compound	space group	functional	remark	result	expt.
tetragonal RhTi	P4/mmm	DFT (PBE)	-	net spin moment 0.00 μB per atom	-
orthorhombic rubidium titanyl phosphate	Pna2$_1$	r2SCANh	-	compression modulus 92 GPa	-
Cu3Au-type Pt$_3$Sc	-	DFT-LDA	-	cell volume per atom 15.1 Å^3/atom	volume 15.45 Å³/atom (diffraction)
ThO2	Fm-3m	rVV10	-	unit-cell parameter a 5.659 Å	a = 5.597 Å (Guinier X-ray powder diffraction)
orthorhombic AsCeRh	Pnma	RPBE	-	unit-cell parameter a 7.698 Å; lattice parameter b 4.436 Å; unit cell dimension c 7.309 Å	a = 7.535, b = 4.308, c = 7.365 Å (diffraction, on the paper's own axes)
rock-salt sodium bromide	Fm-3m	PET-OMat, harmonic, on a structure that the potential relaxed and DFT didn't	-	zone-center transverse-optic mode frequency ω$_{TO}$ 121 1/cm	zone-centre TO phonon 134 cm⁻¹ (infrared reflectivity oscillator fit)
iron aluminate spinel	-	HSE06+D3	D3 may have made this false	cell volume per atom 9.4 Å^3/atom	volume 9.69 Å³/atom (diffraction)
cubic Ga$_4$Mn	Im-3m	B3LYP	-	θ$_{Debye}$ 342 K	Debye temperature 389 K (cubic PtHg4 type, calorimetric, relaxation calorimetry)